At the the study of a defect in HSE06 (with r²SCAN+rVV10's lattice and size correction) level, silicon at the carbon position in C6O3N6 [No. 176] shows a defect's donor level by HSE06, below the conduction-band bottom of 3.54 eV and a defect's deepest level by HSE06, from the nearer band edge of 0.09 eV.
At the r²SCAN+U level, Sr2NbMoO6 [C2/m] shows an elongation of the equilibrium shape of 1.009, a flatness of the equilibrium shape of 1.06, a share of the equilibrium shape on its main form of face of 26 %, a mean surface energy of the equilibrium shape of 1.38 J/m², a formation energy of a 5 nm particle of -2.881 eV per atom and a sphericity of the equilibrium shape of 0.94.
At the r²SCAN level, Ta2BeB [No. 11] shows a volume of 12.0 Å³/atom.
At the r²SCAN level, Co20Ga3B6 [No. 225] shows a bulk modulus of 220 GPa.
At the GGA-PBEsol level, the (11-20) MgZn2-type ZrTc2 surface shows a surface energy of 2.77 J/m2.
At the r²SCAN level, the (101) WNi surface [No. 11] (no spin) shows a work function of 4.91 eV.
According to r²SCAN, Ga5As3Se3 [No. 25] has a net magnetic moment of 0.00 μB/atom.
At the band alignment in G0W0 (on r²SCAN's bands) level, the (311) strontium metaniobate surface [No. 225] (remark: the crystal distorts in a learned potential) shows an ionisation energy by G0W0 of 7.66 eV and an electron affinity by G0W0 at the most stable face of 4.74 eV.
At the r²SCAN level, interstitial He in InGaN2 [Pmc21] shows a binding energy of one added He atom of -1.36 eV, a volume that one added He atom takes up of 3.1 Å³ and a change of the cell's net moment with one He atom added of 0.00 μB.
According to r²SCAN+U, a neutral manganese vacancy in MnTi2O6 [No. 136] has a change of the net moment by a vacancy of 5 μB.
According to r²SCAN, with a whole hole, Y5Ge2O12 [No. 12] (element: O, hole: whole) has a cross-section at the first peak of the O K edge with a whole hole of 0.923 Mb.
According to r²SCAN, the (11-20) Co2Ga2Ge surface [No. 164] (no spin) has a work function of 4.81 eV.
According to r²SCAN, the (001) Ta5Nb2 surface [No. 139] has a work function of 3.62 eV.
According to optB86b-vdW, a (0001)-oriented surface of tsumoite (bismuth monotelluride) has a work function of 4.72 eV.
At the r²SCAN+rVV10 level, Sb2Te2S [No. 166] shows a density of 5.88 g/cm³, an energy above competing phases of 2 meV/atom and a cohesive energy of 2.92 eV/atom.
At the r²SCAN level, Li2SrGeS4 [I-42m] shows a volume of 21.1 Å³/atom. As measured, it has a volume of 20.73 Å³/atom (293 K, diffraction).
At the HSE level, Th2AsON [No. 156] shows a least vertical distance from the electrons' band to the next, near its edge, in HSE06, up to 5 eV of 1.62 eV.
At the HSE level, SrLa2Te4 [No. 122] shows a calculated band gap of 1.91 eV.
At the RPBE level, LuPd2Ge [No. 62] (remark: −0.37 eV and −0.50 eV on other faces) shows an adsorption energy of H by RPBE of -0.27 eV.
At the HSE06+D3 level, BaPb7Ti12O32 [No. 8] shows a volume of 13.5 Å³/atom.
At the r²SCAN level, the (111) L21 Co2HfGa surface shows a surface energy of 2.56 J/m2.
According to r²SCAN, B1 yttrium monoantimonide has a density of 5.84 g/cm³, a cohesive energy of 4.73 eV/atom and a states at Fermi level of 0.107 per eV per atom. Measurements on YSb (Fm-3m) find a density of 5.97 g/cm³ (298 K) and a cohesive energy of 911 kJ/mol (heats of formation).
According to r²SCAN, the (110) Pb2WO5 surface [No. 12] has a surface energy of 0.31 J/m2.
According to GGA-PBEsol, PrAl2Si2 [P-3m1] has a shear modulus of 40 GPa and a Young's modulus of 104 GPa.